When NbHfSrBaO6 (Pmmm) is calculated with MACE-MPA-0 (machine-learned potential), the K_0 is 156 GPa.
We ran MACE-MPA-0 (machine-learned potential) on AuBiAsCl (R3m) (remark: doubtful: it relaxed to a cell whose proportions differ from the given one's by over 8%) and found that its K_0 is 21 GPa.
When Ge7C (Amm2) is calculated with MACE-MPA-0 (machine-learned potential), the K_0 is 71 GPa.
When In6Ag4K (P-6m2) is calculated with LDA, the K_0 is 64 GPa.
We ran GGA-PBE on Ge3As4 (P-43m) and found that its K_0 is 48 GPa.
When AlAg2Li (P4/mmm) is calculated with BLYP, the K_0 is 59 GPa.
We ran GGA-PBEsol on rubidium trifluoromethoxide (P2_1/c) and found that its K_0 is 15 GPa.
We ran rVV10 on 2H-tungsten ditelluride and found that its K_0 is 41 GPa.
When ScBN2 (P4/mmm) is calculated with GGA-PBE, the K_0 is 201 GPa.
We ran PET-OMat-S (machine-learned potential) on PdCoRuSi6 (Imm2) and found that its K_0 is 144 GPa.
We ran PET-OMat-S (machine-learned potential) on Sn2Ni3Au2 (Cm) and found that its K_0 is 115 GPa.
When CrZr2Hf (Pmmm) is calculated with MACE-MPA-0 (machine-learned potential), the K_0 is 83 GPa.
We ran PET-OMat-S (machine-learned potential) on HfSi5N8 (R-3m) and found that its K_0 is 248 GPa.
We ran MACE-MPA-0 (machine-learned potential) on HgAg3 (Pm-3m) and found that its K_0 is 74 GPa.
We ran SevenNet-l3i5 (machine-learned potential) on Ni9Fe2Mn (P4/mmm) and found that its K_0 is 171 GPa.
When Ga2AlSb3 (I-4m2) is calculated with r²SCAN, the K_0 is 54 GPa.
We ran GGA-PBE on HgBe3S2Te2 (R3m) and found that its K_0 is 59 GPa.
When lutetium niobate (Cmmm) is calculated with SevenNet-l3i5 (machine-learned potential), the K_0 is 179 GPa.
We ran GGA-PBE on zinc germanium nitride (R3m) and found that its K_0 is 141 GPa.
We ran MACE-MPA-0 (machine-learned potential) on Hg4SSe3 (Cm) and found that its K_0 is 41 GPa.
We ran MACE-MPA-0 (machine-learned potential) on NiPtFeMn (Pmm2) and found that its K_0 is 173 GPa.
When MoNbTi2S8 (C2/m) is calculated with MACE-MPA-0 (machine-learned potential), the K_0 is 53 GPa.
We ran LDA on Ru (Fm-3m) and found that its K_0 is 362 GPa. Measurements on Ru (P63/mmc) find a bulk modulus of 310.6 GPa (single crystal, 298 K, Reuss value from single-crystal elastic constants).
When AlFe2Nb (Fm-3m) (at the lattice parameters of VFe2Al) is calculated with MACE-MPA-0 (machine-learned potential), the K_0 is 367 GPa.
When Zn2Nb (Fd-3m) is calculated with r²SCAN+SOC, the K_0 is 156 GPa.
When Ni4SiGe3 (Pmn21) is calculated with PET-OMat-S (machine-learned potential), the K_0 is 140 GPa.
When SnAgAu2 (P-6m2) is calculated with SevenNet-l3i5 (machine-learned potential), the K_0 is 71 GPa.
When Al2LiNaO4 (C222_1) is calculated with MACE-MPA-0 (machine-learned potential), the K_0 is 82 GPa.
When cobalt chloride (P-3m1) is calculated with rVV10, the K_0 is 29 GPa. Experiment gives CoCl2 (R-3m) a bulk modulus of 22.9 GPa.
We ran SevenNet-0 (machine-learned potential) on VRuSi4 (P4/mmm) and found that its K_0 is 144 GPa.
When bcc strontium is calculated with r²SCAN, the K_0 is 10 GPa. Experiment gives Sr (Fm-3m) a bulk modulus of 12 GPa.
When HgCdZn2Te4 (P-42m) is calculated with PET-OMat-S (machine-learned potential), the K_0 is 38 GPa.